Simulation summary

Q: What does MS1 give for the (100) surface plane of Mg₄Y₃Cu₂ (C2/m, No. 12) (thickness t = 7.7 Å) (remark: doubtful: it includes the strain energy of another functional's geometry)?
A: The E_surf is 0.94 J m-2.

Q: What does r²SCAN give for the Pb_V defect in CaV₂O₆ (calcium metavanadate) (C2/m, No. 12) (1/6 substitution)?
A: The a-axis lattice constant is 10.20 angstrom, the cell length b is 3.692 angstrom, the lattice parameter c is 7.249 angstrom, the average bond length at the dopant site (5 nearest neighbors) is 2.108 angstrom and the change in average atomic volume is 3.791 %.

Q: What does r²SCAN give for the Mg_Al defect in purple gold (AuAl₂) (1/32 substitution)?
A: The a-axis lattice constant is 6.022 angstrom, the average bond length at the dopant site (4 nearest neighbors) is 2.672 angstrom and the change in average atomic volume is 0.570 %.

Q: What does HISS give for Ti4Ni3PtGe4 (P-43m)?
A: The harmonic mean of the directional hole effective masses is 0.616 m0, the polycrystalline shear modulus in the Voigt-Reuss-Hill approximation is 91.42 GPa, the aggregate Young's modulus Y (VRH) is 233.9 GPa, the highest phonon frequency at q = 0 for the cell used in the calculation is 326.2 cm-1, the ΔH_mix relative to TiPtGe (F4̄3m) and TiNiGe (F4̄3m) is 21.97 meV per atom and the Poisson's ratio νH in the Hill approximation is 0.279.

Task: estimate the GGA-PBEsol result for ilmenite-type ZnSiO3 (R-3).
Answer: average volume per atom 9.0 A^3/atom
Measurements on ZnSiO3 (C2/c) find a volume of 11.05 Å³/atom (diffraction).

Q: What does r2SCAN+rVV10 give for Co₂Al₅ (P6₃/mmc, No. 194)?
A: The formation energy from the elements is -0.41 eV/atom.
In experiments on it, the formation enthalpy is -70 kcal/mol (hexagonal).

Task: estimate the r²SCAN result for Sr₄MgIn₃ (R3̄m, No. 166).
Answer: average volume per atom 34.0 A^3/atom

Q: What does BEEF-vdW give for the neutral Sc_La defect in La₃Y₃ScSe₈ (R3̄m, No. 166) (pure-element reservoirs, 30-atom supercell) (remark: doubtful: it includes the strain energy of another functional's geometry)?
A: The formation enthalpy is 1.07 eV.

Q: What does optPBE-vdW give for the Mg_Ta defect in rock-salt tantalum carbide (1/16 substitution) (remark: doubtful)?
A: The density of states N(E) averaged over approximately EF ± 0.4 eV is 0.329 states/eV per atom.

Q: What does LDA+U give for the Cu_W defect in hexagonal tungsten trioxide (P6/mmm, No. 191) (Cu doping level: 11.1%) (remark: doubtful: the moment doesn't fit the electron count, so bands are partly filled on this k-mesh)?
A: The net spin magnetization integrated over the cell is 3.877 μ_B and the maximum local spin moment is 0.980 μ_B.

Task: estimate the r²SCAN result for P substituting for O (next to 1 Nb and 2 Sc) in wolframite-type ScNbO4 (P2/c) (1 in 16).
Answer: net spin magnetization integrated over the cell 1 μ_B and maximum local spin moment 0.409 μ_B

Q: What does r²SCAN give for ordered HgSe₀.₂Te₀.₈ (I4̄, No. 82)?
A: The average volume per atom is 34.2 A^3/atom.

Task: estimate the MS-PBEl result for the Mg_Mn defect (next to 4 Ge and 4 Mn) in inverse Heusler Mn₂CoGe (F4̄3m, No. 216) (Mg doping level: 12.5%).
Answer: density of states N(E) averaged over approximately EF ± 0.4 eV 0.786 states/eV per atom, spin polarization around the Fermi energy -27.04 %, net spin magnetization integrated over the cell 25.15 μ_B and maximum local spin moment 3.027 μ_B

Q: What does r²SCAN give for the neutral Sb_In defect (site 6 of 8) in ordered InP₀.₆₂₅Sb₀.₃₇₅ (Pm, No. 6) (pure-element reservoirs, 32-atom supercell)?
A: The formation enthalpy is 1.85 eV.

Q: What does HSE give for the neutral V_In defect in ordered In₀.₂₅Ga₀.₇₅As (P3m1, No. 156) (pure-element reservoirs, 32-atom supercell) (remark: doubtful: it includes the strain energy of another functional's geometry)?
A: The formation enthalpy is 3.51 eV.

Task: estimate the HSE result for the (112̄0) surface plane of BaIr₂PdGa₄ (R3̄m, No. 166) (thickness t = 4.3 Å).
Answer: work function Φ 3.34 eV

Q: What does PET-OMat-S (machine-learned potential) give for Nb₄Si₄Bi₃Sb (I4mm, No. 107)?
A: The average volume per atom is 19.6 A^3/atom.

Task: estimate the HSE result for the (001) surface plane of orthorhombic inverse perovskite Sr₃SiO (thickness t = 7.0 Å).
Answer: ionization potential (IP) 2.10 eV

Q: What does r2SCAN+D3(BJ) give for the Mn_Sb defect (3-fold site) in Sb₂AsS₂ (C2/m, No. 12) (1/12 substitution)?
A: The net spin magnetization integrated over the cell is 4.001 μ_B and the maximum local spin moment is 4.081 μ_B.

Q: What does GGA-PBEsol give for the (110) surface of MgZnTe2 (I-42d) (11.1 Å film)?
A: The EA is 3.43 eV.

Task: estimate the HSE result for LiO (lithium peroxide) (Pnma, No. 62).
Answer: a-axis lattice constant 5.309 angstrom, cell length b 3.958 angstrom, lattice parameter c 6.137 angstrom, volumetric mass density 2.364 g cm⁻³, mean nearest-neighbour (NN) spacing 1.738 angstrom and closest atom–atom distance 1.483 angstrom
As measured, LiO (hexagonal, P63/mmc) has a density of 2.363 g/cm³.

Q: What does r²SCAN give for the Cd_Au defect in Ag₃AuSe₂ (R32, No. 155) (1/4 substitution)?
A: The substitution energy E_sub is 0.41 eV.

Q: What does HSE give for the (101̄0) surface plane of LaNiIn (P6̄2m, No. 189) (thickness t = 6.4 Å)?
A: The density of states N(E) averaged over approximately EF ± 0.2 eV is 0.490 states/eV per atom.

Q: What does GGA-PBEsol give for ZrTaC₂ (C2/m, No. 12)?
A: The density of states N(E) averaged over approximately EF ± 0.2 eV is 0.276 states/eV per atom.

Task: estimate the r²SCAN result for the (112̄0) surface plane of SrZn₂ (P6₃/mmc, No. 194) (thickness t = 8.7 Å).
Answer: E_surf 0.71 J m-2

Task: estimate the MACE-MPA-0 (machine-learned potential) result for KRb₂Sn₂Cl₈ (P1̄, No. 2).
Answer: Debye temperature from elastic constants 142.3 K

Q: What does HSE give for IrCo₅ (Cm, No. 8)?
A: The calculated bandgap energy is 0.00 eV.

Q: What does HSE give for the (112̄0) surface plane of FeCo₃Pd₂ (P3̄m1, No. 164) (thickness t = 7.8 Å)?
A: The magnetic moment is 1.67 Bohr magnetons per atom.

Q: What does PET-OMAD-S (machine-learned potential) give for the (112̄0) surface plane of InAlBP₃ (P3m1, No. 156) (thickness t = 9.3 Å)?
A: The E_surf is 0.44 J m-2.

Q: What does r2SCAN+SOC give for the neutral V_F defect (site 1 of 2) in Ba₂AuTe₂F₂ (P4̄m2, No. 115) (pure-element reservoirs, 28-atom supercell)?
A: The formation enthalpy is 4.70 eV.

Task: estimate the r²SCAN result for a neutral P-on-Co antisite in CoRuP2 (P21/m) (32-atom cell).
Answer: density of states N(E) averaged over approximately EF ± 0.4 eV 0.381 states/eV per atom

Task: estimate the BEEF-vdW result for the (110) surface of Sc2SbTe (P4/mmm) (5.8 Å film) (remark: doubtful: it includes the strain energy of another functional's geometry).
Answer: E_surf 0.40 J m-2